First-principles data

crystal, space group, case, theory, remark, result, experimental value
Zr2TiCu, No. 123, +1% biaxial strain in the (100) plane, HSE06, -, calculated band gap 0.00 eV, -
Mg2GaSi, C2, -, HSE06, -, calculated band gap 0.00 eV, -
BaLaPd2P2, P-3m1, at 1.5 GPa, HSEsol+SOC, -, mean atomic volume 21.6 A^3/atom, -
Ga3Al3P2Sb4, No. 156, -0.75% uniaxial strain along [11-20], r2SCAN, -, lattice parameter along the a axis 4.180 angstrom; length of lattice vector c 20.74 angstrom; crystal density 4.464 g cm⁻³; average distance from each atom to its closest neighbor 2.510 angstrom; smallest first-neighbour distance of aluminum 2.384 angstrom; maximum first-shell bond length around aluminum 2.675 angstrom, -
K3BP2, C2/c, -, vdW-DF, -, calculated band gap 1.71 eV, -
B2 YZn, Pm-3m, -, r2SCAN, -, mean density of states in a window of roughly ±0.2 eV centred on EF 0.914 states/eV per atom; mean Fermi velocity ⟨vF⟩ 3.781 10⁵ m/s, -
In3GaBi4, No. 215, -, LDA, -, mean density of states in a window of roughly ±0.2 eV centred on EF 0.102 states/eV per atom, -
Bi2S3 (bismuth sulfide), No. 167, -0.8% uniaxial strain along [0001], HSE06, -, lowest Γ-point phonon frequency excluding acoustic modes (imaginary reported as negative) 27.31 cm^-1, -
SrCaTi2N4, No. 99, -, r2SCAN+D3(BJ)-ATM, -, lowest Γ-point phonon frequency excluding acoustic modes (imaginary reported as negative) 118.7 cm^-1, -
Zn4InGaO7, No. 194, -2.4% biaxial strain in the (0001) plane, r2SCAN, -, static relative permittivity 9.9, -
La3Y, No. 221, -, PBEsol, doubtful, mean atomic volume 33.5 A^3/atom, -
RhPt2Sn, No. 123, -, r2SCAN, without LO-TO splitting, highest Γ-point phonon frequency 200 cm^-1, -
β-beryllium oxide, -, +3% biaxial strain in the (110) plane, HSE06, -, calculated smallest direct gap 8.574 eV, "unstrained BeO (wurtzite, P63mc): band gap 10.6 eV"
WGeSi, Fdd2, -, PBEsol, -, polycrystalline longitudinal sound velocity 5.557 km s⁻¹; S-wave velocity of the polycrystalline material 3.015 km s⁻¹; Debye temperature ΘD from the average sound velocity 414.3 K, -
Au2CdI4, No. 121, -, r2SCAN+rVV10, -, mean atomic volume 35.3 A^3/atom, -
Rb2LiSb, No. 216, -, GW (G₀W₀@HSE06), -, calculated smallest direct gap 1.900 eV, -
V2NbFe, No. 123, -, r2SCAN, doubtful; without LO-TO splitting, highest Γ-point phonon frequency 274 cm^-1, -
GaAl4Sb5, No. 160, -, HSE06, -, calculated smallest direct gap 1.350 eV, "Al0.8Ga0.2Sb (alloy, F-43m): band gap 1.49 eV (300 K, cast ingot, p-type 8.6e17 to 2.8e18 cm-3, optical)"
SnS2, R-3m, +1.6% biaxial strain in the (0001) plane, PET-MAD-S 1.6+D3(BJ) (machine-learned potential), -, mean atomic volume 23.4 A^3/atom, -
SrLaIr4, No. 216, -, HSE06, -, enthalpy of formation -0.52 eV atom⁻¹, -
SnGe4C, No. 119, +0.75% biaxial strain in the (001) plane, PET-OMAD-S (machine-learned potential), -, strain energy Es 0.791 meV/atom; avg. in-plane stress (+ = tension) 0.832 GPa, -
Ba3PbZr2O9, No. 164, -, revPBE0, -, calculated smallest direct gap 5.617 eV, -
Al3As2Sb, No. 119, +0.75% biaxial strain in the (110) plane, DD-PBE0, -, calculated smallest direct gap 1.592 eV, -
PtAl4Si, No. 166, -, PET-OMAD-S (machine-learned potential), -, enthalpy of formation -0.46 eV atom⁻¹, -